[GGA-PBEsol] vacancy-ordered double perovskite Cs2TeI6, [111] axis strained uniaxially by -1%: volume = 43 Å³/atom
[GGA-PBE] Ga2NSb in R3m: volume = 20 Å³/atom
[GGA-PBE] α-NaOH, shear strain of +1.8% between the [100] and [010] directions: energy relative to the unstrained cell = 0.083 meV/atom, shear stress = 0.123 GPa
[SevenNet-0 (machine-learned potential)] La3TiAl2O9 in Cmmm: volume = 12 Å³/atom
[PET-MAD-S 1.6 (machine-learned potential)] Hf3TiN4 in I4/mmm: volume = 11 Å³/atom
[GGA-PBEsol] Zr2HfO6 in Immm: volume = 11 Å³/atom
[GGA-PBEsol] Al2Rh in P4/mmm, lattice parameters set to Al2Cu values: computed band gap = 0.0 eV
[PET-MAD-S 1.6 (machine-learned potential)] PtPd2NiSi4 in Pm, pressurized to 4.5 GPa: volume = 14 Å³/atom
[r²SCAN] EuVO4 in I41/amd: largest spin moment on one atom = 5.861 μB
[WC] ZnS in P63/mmc: computed smallest direct gap = 1.545 eV; vs measured: ZnS (zincblende, F-43m): band gap = 3.66 eV (300 K, direct)
[r²SCAN] BaPbZr2O6 in I-42m: formation energy = -3.1 eV/atom
[SevenNet-0 (machine-learned potential)] Pt2BeSi in Fm-3m, lattice parameters set to Pt2BeGa values (remark: without LO-TO splitting): highest zone-center phonon frequency = 171 cm-1
[r²SCAN] SnPbZrTiO6 in Imm2: volume = 14 Å³/atom
[r2SCAN+D3(BJ)] ordered Ga0.875Al0.125P0.25As0.75 in R3, biaxial ε∥ = +2.4%, (0001) plane: energy relative to the unstrained cell = 11.32 meV/atom, mean in-plane stress, positive in tension = 3.747 GPa
[LDA] MoB in I41/amd, -3.6% biaxial strain in the (110) plane: density of states within about 0.2 eV of the Fermi level = 0.303 states/eV per atom, energy relative to the unstrained cell = 67.75 meV/atom, mean in-plane stress, positive in tension = -31.88 GPa
[LDA] MnTi2PbO6 in R3: computed band gap = 1.2 eV
[PET-OMAD-S (machine-learned potential)] HfZr3WC5 in R3m: shear modulus (Hill average) = 166.6 GPa, Young's modulus (Hill average) = 407.7 GPa, elastic constant C11 = 458.0 GPa, elastic constant C12 = 130.3 GPa, elastic constant C13 = 151.3 GPa, elastic constant C33 = 434.0 GPa
[GGA-PBEsol] CdHg3Se4 in P-43m, -1% biaxial strain in the (001) plane: energy relative to the unstrained cell = 0.664 meV/atom, mean in-plane stress, positive in tension = -0.378 GPa
[HSE] ordered W0.5Mo0.5S2, freestanding sheet, ΔL/L0 = +3% along the in-plane direction orthogonal to a shortest lattice vector, other dimensions clamped: ionization energy = 6.2 eV
[GGA-PBEsol] InGa3AlAs5 in C2, C2 order with 40% unlike pairs: energy relative to the Imm2 order with 40% unlike pairs = -2.656 meV/atom
[r²SCAN] TiSi3O8 in Cmmm: computed band gap = 2.2 eV
[GFN1-xTB (tight binding)] Al5NP2As2 in R3m: volume = 20 Å³/atom
[HSEsol] YInO3 in R32: computed band gap = 3.9 eV; vs measured: YInO3 (P63cm): band gap = 3.8 eV (powder, diffuse reflectance edge)
[GGA-PBE] Ni2GaSn3 in Fd-3m: computed gap between filled and empty bands at the mesh's k-points, which can be wider than the band gap (0 if under 0.1 eV) = 0.00 eV